DFT results

When the rubidium magnesium gold selenide RbMgAuSe₂ (space group P2/c) is calculated with r2SCAN+D3(BJ)+SOC, the atomic volume is 27.5 Å³ per atom.
We ran r2SCAN+D3(BJ)-ATM on RaSnO3 (space group Pm-3m) and found that its atomic volume is 14.5 Å³ per atom.
We ran GFN1-xTB (tight binding) on Pb5SSe3Te (space group I4mm) (-2.25% uniaxial strain along [001]) and found that its atomic volume is 26.8 Å³ per atom.
When Ta2NbCN2 (space group Pm) is calculated with r2SCAN+SOC, the atomic volume is 11.7 Å³ per atom.
When Pt₄S₃Se₅ (space group P3m1) (+3% biaxial strain parallel to (0001)) is calculated with r2SCAN+D3(BJ), the atomic volume is 19.9 Å³ per atom.
When MgRuIrSn intermetallic (space group F4̄3m) is calculated with r2SCAN+SOC, the atomic volume is 15.5 Å³ per atom.
We ran LDA on pyrite-type SiAs₂ (space group Pa3̄) and found that its atomic volume is 17.9 Å³ per atom. Experiment gives SiAs2 (Pa-3) a volume of 18.21 Å³/atom (diffraction).
When Ti₃Sn intermetallic (space group Pm3̄m) (uniaxial strain ∥ [111]: +0.5%) is calculated with HSE06, the atomic volume is 17.9 Å³ per atom.
When Zr₂InGa intermetallic (space group P4/mmm) is calculated with r2SCAN-L, the atomic volume is 20.4 Å³ per atom.
When TiRuRhIn (space group F-43m) is calculated with r2SCAN-L, the atomic volume is 15.6 Å³ per atom.
When Si (space group Ia3̄) (under 8 GPa pressure) is calculated with LDA, the atomic volume is 16.3 Å³ per atom. When Si (Ia-3) at ambient pressure is measured, the volume is 18.26 Å³/atom (diffraction).
When Ta₄Rh intermetallic (space group I4/m) is calculated with PBEsol, the atomic volume is 16.8 Å³ per atom.
We ran HSE06 on TaVGa2 (space group Amm2) and found that its atomic volume is 15.3 Å³ per atom.
When the barium aluminum carbide BaAl₂C₂ (space group P3̄m1) is calculated with LDA, the atomic volume is 14.8 Å³ per atom.
When the strontium cadmium antimonide Sr₂CdSb₂ (space group Cmc2₁) is calculated with HSE06, the atomic volume is 34.1 Å³ per atom.
We ran r²SCAN on Zn₆SeTe₅ (space group P3m1) and found that its atomic volume is 27.6 Å³ per atom.